DFT results

Within mBEEF, Ag₂B [Fm3̄m] is found to have an average volume per atom of 14 A^3/atom. Within r2SCAN, ordered Mg₀.₂₅Zn₀.₇₅O [P4̄3m] is found to have an average volume per atom of 12 A^3/atom. Ga₇P₅Sb₂ [R3m] was studied in GFN1-xTB (tight binding), where its average volume per atom equals 24 A^3/atom. Within HSEsol, YO₂ [P1̄] is found to have an average volume per atom of 13 A^3/atom. Measurements on YO2 (P21/c) find a volume of 17.16 Å³/atom (diffraction). La₃P₂ [C2/m] was studied in HSE06, where its average volume per atom equals 32 A^3/atom. ordered Sn₀.₂₅Si₀.₇₅ [P4̄m2] (at 2 GPa) was studied in PET-MAD-S 1.6 (machine-learned potential), where its average volume per atom equals 23 A^3/atom. MgHg2ZnSe4 [R3m] (+1.6% uniaxial strain along [0001]) was studied in rVV10, where its average volume per atom equals 28 A^3/atom. SrTiSi₂O₇ [Cmcm] was studied in MS1, where its average volume per atom equals 13 A^3/atom. Within SCAN, ordered Ba₀.₂₅Sr₀.₅Ca₀.₂₅Te [Cmmm] is found to have an average volume per atom of 38 A^3/atom. Within PET-MAD-S 1.6 (machine-learned potential), ordered Cd₀.₂₅Zn₀.₇₅WO₄ [P2] is found to have an average volume per atom of 11 A^3/atom. Sc₂PdAu [Fm3̄m] was studied in PET-OMat-S (machine-learned potential), where its average volume per atom equals 19 A^3/atom. Within PBEsol, zinc-blende ZnS [F-43m] (-1% biaxial strain in the (110) plane) is found to have an average volume per atom of 19 A^3/atom. In the lab, unstrained ZnS (F-43m) shows a volume of 20.51 Å³/atom (diffraction). Y₄InAl₂N₇ [R3m] was studied in PBEsol, where its average volume per atom equals 12 A^3/atom. Within vdW-DF-cx, LiKAl2S4 [I-4] is found to have an average volume per atom of 22 A^3/atom. Within TPSS, Pt₆SnSb [Fm3̄m] is found to have an average volume per atom of 17 A^3/atom. NaYS₂ [P3̄m1] was studied in r2SCAN, where its average volume per atom equals 23 A^3/atom. Measurements on NaYS2 (R-3m) find a volume of 22.49 Å³/atom (302 K, diffraction). LuTe [P6̄m2] was studied in r2SCAN, where its average volume per atom equals 28 A^3/atom. Experiment gives LuTe (Fm-3m) a volume of 26.48 Å³/atom (diffraction). Within HISS+SOC, CuAgHgSnSe₂Te₂ [C2] is found to have an average volume per atom of 29 A^3/atom. SrAg₂GaS₄ [I4̄2m] was studied in PBEsol, where its average volume per atom equals 21 A^3/atom. Within r2SCAN, ordered Mg₀.₅Cd₀.₅SnSb₀.₅As₁.₅ [Cm] is found to have an average volume per atom of 30 A^3/atom. Within PBE0-1/3, ordered Ba₂Si₀.₅Ge₀.₅O₄ [Pmn2₁] is found to have an average volume per atom of 16 A^3/atom. MgCu2GeTe4 [I-42m] (at 6 GPa) was studied in MS2, where its average volume per atom equals 25 A^3/atom. CsRb₂At₃ [P3̄m1] was studied in LDA, where its average volume per atom equals 51 A^3/atom. Y3As2 [R-3m] was studied in PBEsol, where its average volume per atom equals 27 A^3/atom.